Computed values

BaCuBi in #194 by MACE-MPA-0 (machine-learned potential) => atomic volume 30.9 Å³ per atom [expt.: volume 30.43 Å³/atom (diffraction)]